GaScO3 in R3c, rhombohedral by GW (G0W0 from PBEsol) => calculated smallest direct gap 5.657 eV
Ge9Si7 in P3m1, trigonal by DFT-PBE => calculated smallest direct gap 0.330 eV
Cd5SeTe4 in I-4, tetragonal by DFT (LDA) => calculated smallest direct gap 0.495 eV [measured: Cd5SeTe4 (alloy, F-43m): band gap 1.43 eV (photoluminescence)]
rutile TiO2 by WC => calculated smallest direct gap 1.855 eV [measured: smallest direct gap 3.2 eV (rutile)]
AlN, +1.5% biaxial strain parallel to (0001), zero out-of-plane strain by GW (G0W0 from PBE) => calculated smallest direct gap 5.647 eV [measured: unstrained AlN (wurtzite, P63mc): band gap 6.2 eV (298 K)]
Mo2W2S7Se in P3m1, trigonal, +2% isotropic strain within the (0001) plane by DFT-PBEsol => calculated smallest direct gap 0.813 eV
NaCl-type CuCl by GW (G0W0 from PBEsol) => calculated smallest direct gap 2.912 eV [measured: CuCl (F-43m): band gap 3.4 eV (4 K)]
Ga2AlPAs2 in Pm, -1% biaxial strain in the (001) plane by HSE06@PBE => calculated smallest direct gap 1.969 eV
Zr3PbBa2O9 in P4/mmm, tetragonal, pressurized to 5 GPa by DFT-r2SCAN => calculated smallest direct gap 3.990 eV
Hf2SrBaO6 in P4/mmm, tetragonal, +1.5% biaxial strain parallel to (110), zero out-of-plane strain by DFT-PBEsol => calculated smallest direct gap 3.712 eV
GaSc3Y2N6 in Cm, monoclinic by SCAN => calculated smallest direct gap 1.238 eV
SnSe2O6 in Pa-3, +1.5% uniaxial strain along [001] by DFT-PBEsol => calculated smallest direct gap 2.932 eV